DFT results

| crystal | space group | case | theory | remark | result | observed |
|---|---|---|---|---|---|---|
| Au2BrI | P-421m | -0.5% uniaxial strain along [110] | HSE06+D3(BJ) | without LO-TO splitting | highest optical phonon frequency at Γ 239 1/cm | - |
| scandium aluminate | R-3, No. 148 | - | PBEsol | - | arithmetic mean of the Voigt and Reuss shear moduli 100.3 GPa; VRH Young's modulus 259.3 GPa; C11 367.1 GPa; C12 171.2 GPa; C13 121.5 GPa | ScAlO3 (perovskite, Pnma): shear modulus 140 GPa (isotropic aggregate) |
| BaSrZn₂O₄ | Pmn2₁, No. 31 | - | r2SCAN | - | atomic volume 15 A^3/atom | - |
| Cs₂KMoBr₄F₂ | I4/mmm, No. 139 | - | PBEsol | - | magnetic moment per atom 0.3 μB/atom | - |
| Cd4MgTe5 | I-4m2 | - | PET-OMAD-S (machine-learned potential) | - | wavenumber of the lowest-lying optical phonon at the Brillouin zone centre (negative if imaginary) 27.43 1/cm | - |
| BaNi2Si | R-3m | - | r2SCAN | - | formation energy -0.4 eV atom⁻¹ | - |
| Na₂PbSnCl₆ | R3, No. 146 | uniaxial strain ∥ [0001]: -1% | PBEsol | - | wavenumber of the lowest-lying optical phonon at the Brillouin zone centre (negative if imaginary) 52.99 1/cm; mean electronic dielectric constant ε_∞ 3.774; mean long-wavelength refractive index 1.943; optical birefringence (extraordinary minus ordinary) -0.007 | - |
| K₂NaAuO | P4/mmm, No. 123 | - | WC | doubtful: it includes the strain energy of another functional's geometry | formation energy -0.7 eV atom⁻¹ | - |
| HfPdCuSn | F-43m | - | BLYP | without LO-TO splitting | highest optical phonon frequency at Γ 123 1/cm | - |
| NbCd₃ | Pm-3m, No. 221 | - | HSE06 | - | formation energy 0.1 eV atom⁻¹ | - |
| IrNiSn₄ | P4/mmm, No. 123 | - | HSE06 | - | formation energy -0.3 eV atom⁻¹ | - |
| MgZnO₂ | Pmmn, No. 59 | -0.75% biaxial strain parallel to (100) | r2SCAN | - | strain energy E_s 1.304 meV atom⁻¹; half-trace of the in-plane stress tensor (compression negative) -2.823 GPa | - |
| calcium nitride hydride | R-3m, No. 166 | - | GW (G0W0 from HSE06) | - | theoretical band-gap energy 3.4 eV | - |
| chalcopyrite CuBS₂ | - | uniaxial ε_[110] = +1%, ε_⊥ = 0 | PBEsol | - | theoretical minimum direct band gap 1.602 eV | unstrained CuBS2 (I-42d): band gap 3.61 eV (powder, UV-Vis diffuse reflectance) |
| Ti₂Ir₃RhSn₂ | C222, No. 21 | - | r2SCAN+SOC | - | formation energy -0.7 eV atom⁻¹ | - |
| MgTlO₆Cl | P312, No. 149 | - | MACE-MPA-0 (machine-learned potential) | without LO-TO splitting | highest optical phonon frequency at Γ 580 1/cm | - |
| InSbS₃ | C2/m, No. 12 | - | DD-RSH-CAM | - | theoretical band-gap energy 1.8 eV | - |
| nickel dioxide | P6₃mc, No. 186 | +0.75% biaxial strain parallel to (0001) | rVV10 | doubtful: it relaxed to a cell whose proportions differ from the given one's by over 8% | strain energy E_s 1.380 meV atom⁻¹; half-trace of the in-plane stress tensor (compression negative) 2.915 GPa | - |
| Zr₂N | I4₁/amd, No. 141 | ε_biax = +4.5% in the (001) plane, all other strains zero | r2SCAN | - | electronic density of states near the Fermi level (within about 0.2 eV) 0.492 states/eV per atom; strain energy E_s 78.77 meV atom⁻¹; half-trace of the in-plane stress tensor (compression negative) 15.10 GPa | - |
| MgY₂ScAs | P4/mmm, No. 123 | - | HSE06 | - | theoretical band-gap energy 0.0 eV | - |
| CsZnAs | P4/nmm, No. 129 | - | r2SCAN | - | atomic volume 29 A^3/atom | - |
| HfMoSi₂C₄ | P3m1, No. 156 | +1% biaxial strain parallel to (0001) | PBEsol+DMFT | - | highest long-lived on-site d-electron moment in the paramagnetic (PM) phase 0.244 μB; maximum instantaneous local moment of a d shell 1.743 μB; mass enhancement m*/m 1.200 | - |
| CuPSe | Pmn2₁, No. 31 | - | PBEsol | - | formation energy 0.0 eV atom⁻¹ | - |
| Pb₂C | I-4m2, No. 119 | - | MACE-MPA-0 (machine-learned potential) | doubtful: the cell is unstable against strain in DFT | arithmetic mean of the Voigt and Reuss shear moduli 6.50 GPa; VRH Young's modulus 18.37 GPa; C11 67.33 GPa; C12 16.42 GPa; C13 26.28 GPa; C33 49.07 GPa | - |